{"compound": "BaLaPt2Zn2", "space_group": "P-3m1, no. 164", "method": "PBEsol", "K0 [GPa]": 69}
{"compound": "RbAg2RhF6", "space_group": "R-3", "method": "WC", "K0 [GPa]": 47}
{"compound": "RuCuZn2", "space_group": "P4/mmm, no. 123", "method": "MACE-MPA-0 (machine-learned potential)", "K0 [GPa]": 151}
{"compound": "LaRhP", "space_group": "P-6m2, no. 187", "method": "PET-OMAD-S (machine-learned potential)", "K0 [GPa]": 112}
{"compound": "Hf3SnS8", "space_group": "P2, no. 3", "method": "MACE-MPA-0 (machine-learned potential)", "K0 [GPa]": 69}
{"compound": "LaYCu2O4", "space_group": "P-6m2, no. 187", "system": "periodic 2/2 multilayer", "method": "PBEsol", "K0 [GPa]": 118}
{"compound": "InPO4", "space_group": "I4_1/amd, no. 141", "method": "r²SCAN", "K0 [GPa]": 163, "measured": "InPO4 (Cmcm): bulk modulus 97 GPa (powder, synchrotron XRD in a diamond anvil cell)"}
{"compound": "ZrPd2Sn", "space_group": "P6_3/mmc, no. 194", "method": "PBEsol", "K0 [GPa]": 159}
{"compound": "TiOsTe", "space_group": "F-43m, no. 216", "method": "PET-OMAD-S (machine-learned potential)", "K0 [GPa]": 185}
{"compound": "MgZn2CdSTe3", "space_group": "Pm, no. 6", "method": "PBEsol", "K0 [GPa]": 48}
{"compound": "Cd2Zn2S3Se", "space_group": "P3m1, no. 156", "method": "PBEsol", "K0 [GPa]": 64}
{"compound": "Ti2NbTe2", "space_group": "I4/mmm", "method": "r2SCAN+D3(BJ)", "K0 [GPa]": 59}
{"compound": "Ag2CdSnS3Se", "space_group": "Cm, no. 8", "method": "PET-MAD-S 1.6 (machine-learned potential)", "K0 [GPa]": 51}
{"compound": "PtIrGe2", "space_group": "Pmc21", "method": "SevenNet-l3i5 (machine-learned potential)", "K0 [GPa]": 149}
{"compound": "ZrO2", "space_group": "P42/nmc", "system": "at 15 GPa", "method": "r²SCAN", "K0 [GPa]": 262, "measured": "ZrO2 (ZrO2 type, 7-coordinated, P21/c) at ambient pressure: bulk modulus 210 GPa"}
{"compound": "Ir4PdAuZn6", "space_group": "I4/mmm", "method": "PET-MAD-S 1.6 (machine-learned potential)", "K0 [GPa]": 174}
{"compound": "Ag2CuRu", "space_group": "P4mm, no. 99", "method": "r²SCAN", "K0 [GPa]": 153}
{"compound": "Ba2ScAgO4", "space_group": "P4/mmm", "method": "LDA", "K0 [GPa]": 102}
{"compound": "Ti2NbCu", "space_group": "Fm-3m, no. 225", "method": "PBEsol", "K0 [GPa]": 146}
{"compound": "Ca2La2AlGa3Si4", "space_group": "Cm, no. 8", "method": "PET-OMAD-S (machine-learned potential)", "K0 [GPa]": 66}
{"compound": "GaAl5P3Sb3", "space_group": "Pmm2, no. 25", "method": "PBEsol", "K0 [GPa]": 66}
{"compound": "Ca2V2O7", "space_group": "C2/m, no. 12", "method": "PET-OMAD-S (machine-learned potential)", "K0 [GPa]": 75}
{"compound": "KAg2YCl6", "space_group": "R-3, no. 148", "method": "PBEsol", "K0 [GPa]": 15}
{"compound": "Pt4TiGa3Ge4", "space_group": "P-43m, no. 215", "method": "MACE-MPA-0 (machine-learned potential)", "K0 [GPa]": 103}
{"compound": "LiHfIrSn", "space_group": "F-43m, no. 216", "method": "PBEsol", "K0 [GPa]": 157}
{"compound": "Na4BaP2", "space_group": "R-3m, no. 166", "method": "PBEsol", "K0 [GPa]": 31}
{"compound": "SrCu2Zn", "space_group": "R-3m, no. 166", "method": "PBEsol", "K0 [GPa]": 57}
{"compound": "Mg3Rh2Cu", "space_group": "Cmmm, no. 65", "method": "PBEsol", "K0 [GPa]": 110}
{"compound": "CaMgSi", "space_group": "P4/nmm, no. 129", "method": "PET-OMAD-S (machine-learned potential)", "K0 [GPa]": 49}
{"compound": "Nb4GeSiN2", "space_group": "P-6m2, no. 187", "method": "PET-OMAD-S (machine-learned potential)", "K0 [GPa]": 198}
{"compound": "IrCu", "space_group": "Pm-3m, no. 221", "method": "LDA", "K0 [GPa]": 290}
{"compound": "TiTaMnPt", "space_group": "F-43m, no. 216", "method": "HSE06", "remark": "doubtful: the cell is unstable against strain in DFT", "K0 [GPa]": 228}